Within r²SCAN, TiScCu₂S₄ (space group #156) is found to have a ρ of 4.13 g/cm3, an E_coh of 4.81 eV per atom and a Fermi-level density of states of 0.048 per eV per atom.

The (211) surface of Tc₈Ba₇O₂₄ (space group #221) was studied in r²SCAN, where its E_surf equals 1.44 J/m^2.

Within r²SCAN, Au₆Ti (space group #85) (remark: the magnetic order is undecided) is found to have a maximum local magnetic moment of 0.65 μB, a net magnetization of 0.01 T, an absolute DOS spin polarization at E_F of 16 % and a min(E_non-FM) − E_FM of -1 meV per magnetic atom.

Within LDA, by the generalised Bloch theorem, Ni₄FeGeTe₂ (space group #160) is found to have a real-space period of the spiral magnetic order using the generalised Bloch theorem of 12 Å.

Sc2Ir5BeB2 (space group P4/mbm) was studied in r²SCAN, where its calculated bandgap energy equals 0.00 eV.

Within r²SCAN, CrAl₂Te₄ (space group #164) is found to have a ρ of 4.72 g/cm3, an E_coh of 3.30 eV per atom and a Fermi-level density of states of 0.291 per eV per atom.

InScPt₂Te₅ (space group #164) was studied in r2SCAN+rVV10, where its magnetic moment per atom equals 0.00 Bohr magnetons per atom.

Cu₂SiO₄ (space group #88) was studied in r²SCAN, where its ΔE_f equals -1.59 eV per atom.

Within r2SCAN+rVV10, CuY₃As₂O₂ (space group #187) is found to have a ΔE_f of -2.33 eV per atom.

WNiCu₂S₆ (space group #4) was studied in r2SCAN+rVV10, where its ΔE_f equals -0.48 eV per atom.

Within r2SCAN+rVV10, CoGeS₄ (space group #1) is found to have a net magnetization of 0.00 T and a min(E_non-FM) − E_FM of -5 meV per magnetic atom.

Within G₀W₀@r2SCAN (with r2SCAN's spin-orbit coupling added), Ga₂SbAs (space group #33) is found to have a calculated lowest direct energy gap at the G0W0 level including spin–orbit interaction of 0.97 eV and a calculated direct QP gap minus fundamental QP gap (G_0W_0, SOC included) of 0.00 eV.

AgAsSe₂ (space group #166) was studied in r²SCAN, where its ΔE_f equals -0.08 eV per atom. In experiments on AgAsSe2 (phase not stated), the formation enthalpy is -54.4 kJ/mol (298 K, EMF).

Within r2SCAN+U+rVV10, BiCo2GaO5 (space group Cmcm) is found to have a maximum local magnetic moment of 2.57 μB, a net magnetization of 0.00 T and a min(E_non-FM) − E_FM of -14 meV per magnetic atom.

AlPS₄ (space group #112) was studied in r2SCAN+rVV10, where its ρ equals 2.14 g/cm3, its ΔE vs. competing phases equals -16 meV atom⁻¹ and its E_coh equals 3.95 eV per atom.

SnNiTe₃ (space group #62) was studied in r2SCAN+rVV10, where its ρ equals 7.13 g/cm3, its ΔE vs. competing phases equals 82 meV atom⁻¹, its E_coh equals 3.36 eV per atom and its Fermi-level density of states equals 0.50 per eV per atom.

The (001) surface of HgSnGeAs2 (space group Imma) was studied in r2SCAN+rVV10, where its E_surf equals 0.35 J/m^2.

Within r²SCAN, Al₃Be₂BO₈ (space group #11) is found to have a ΔE_f of -3.04 eV per atom.

Within r²SCAN, ZrSrBaO₄ (space group #67) is found to have a calculated bandgap energy of 3.69 eV.

Zr₂CN₄ (space group #164) was studied in r²SCAN, where its calculated bandgap energy equals 2.33 eV.

Ru₂Ni₂La₂PbBaO₁₂ (space group #148) was studied in r²SCAN, where its rigidity modulus equals 66 GPa and its E-modulus equals 175 GPa.

NiCoB (space group #46) was studied in r²SCAN, where its atomic volume equals 8.6 A^3/atom.

RhScNiO₅ (space group #158) was studied in r2SCAN+U, where its ρ equals 5.66 g/cm3, its ΔE vs. competing phases equals 131 meV atom⁻¹ and its Fermi-level density of states equals 0.31 per eV per atom.

Within r²SCAN, ZrReSi (space group Pnma) is found to have a ΔE_f of -0.70 eV per atom.

Within r²SCAN, Sn₅Ni₂₄Mn₃ (space group #221) is found to have a ΔE_f of -0.12 eV per atom.

BaAl2O4 (space group R-3) was studied in r²SCAN, where its atomic volume equals 13.8 A^3/atom. As measured, BaAl2O4 (P6322) has a volume of 14.88 Å³/atom (diffraction).

Within r²SCAN, NbIn₂O₅ (space group #35) is found to have an atomic volume of 16.1 A^3/atom.

Ni₆O₅F₂ (space group #166) was studied in r2SCAN+U+rVV10, where its maximum local magnetic moment equals 1.69 μB, its net magnetization equals 0.00 T and its min(E_non-FM) − E_FM equals -93 meV per magnetic atom.

Ni₂Fe₃N (space group #12) (double counting: fixed, bands: pbesol, kelvin: 600) was studied in PBEsol+DMFT at 600 K with a fixed double counting, where its spectral weight on magnetic ions normalised to the total at the poorer edge of the DMFT energy gap, assigned 0 if there is no gap or a broad band sets it equals 0.00 % and its DMFT lasting moment m averaged over the Fe sites equals 1.96 μB.

YCu5S4 (space group P-31m) was studied in r2SCAN+rVV10, where its ΔE_f equals -0.75 eV per atom.

Ni₂Mn₂H (space group #64) was studied in r²SCAN, where its atomic volume equals 10.3 A^3/atom.

Within r2SCAN+U, AlIn₂FeCoO₇ (space group #186) is found to have a rigidity modulus of 69 GPa and an E-modulus of 184 GPa.